First-principles data

Task: estimate the r2SCANh result for KRhS2 (R-3m).
Answer: computed least direct gap 2.22 eV, density 4.32 g/cm³ and energy above competing phases -79 meV/atom

Task: estimate the r2SCAN+rVV10 result for Sr3AsCl3 (Pm-3m).
Answer: formation energy -2.4 eV per atom

Task: estimate the r2SCANh result for HfNF (P21/c).
Answer: formation energy -2.9 eV per atom

Q: What does r2SCAN give for W3P (I-42m)?
A: The formation energy is -0.1 eV per atom.

Q: What does PBE give for RbAl2I7 (Fdd2)?
A: The magnetic moment is 0.0 μB per atom.

Task: estimate the r2SCAN result for TaV2N2 (P63/mmc).
Answer: density 9.58 g/cm³, energy above competing phases 160 meV/atom, cohesive energy 6.42 eV/atom and states at Fermi level 0.35 per eV per atom

Task: estimate the r2SCAN result for RhSn4 (P4/mmm).
Answer: computed band gap 0.0 eV

Task: estimate the PBE0 result for LuSiH4Cl3 (R-3).
Answer: computed least direct gap 7.37 eV and density 2.29 g/cm³

Task: estimate the HSE06 result for elpasolite Cs2NaBiF6 (Fm-3m).
Answer: computed band gap 6.5 eV

Q: What does r2SCAN+U give for iron(III) fluoride (FeF3) (I4/mcm)?
A: The density is 3.38 g/cm³ and the energy above competing phases is 6 meV/atom.
In experiments on FeF3 (hexagonal), the density is 3.52 g/cm³.

Q: What does HSE06 give for tungsten diselenide (WSe2) (R3m)?
A: The computed least direct gap is 1.99 eV.
In experiments on WSe2 (2H, P63/mmc), the smallest direct gap is 1.73 eV.

Q: What does r2SCAN give for Er2Re2BeSi3 (Cmcm)?
A: The volume is 16 Å³ per atom.

Q: What does r2SCAN give for CsCuO2 (Cmcm) (spin-paired calculation)?
A: The computed band gap is 1.4 eV.

Task: estimate the r2SCAN result for CaRu2B2 (P2/m).
Answer: formation energy -0.3 eV per atom

Task: estimate the PBE result for CsCr2NSe2 (Pmm2).
Answer: density 5.40 g/cm³, energy above competing phases 50 meV/atom and cohesive energy 3.89 eV/atom

Q: What does r2SCAN give for Co3S4 (P-3m1)?
A: The volume is 15 Å³ per atom.
Experiment gives Co3S4 (Fd-3m) a volume of 14.84 Å³/atom (diffraction).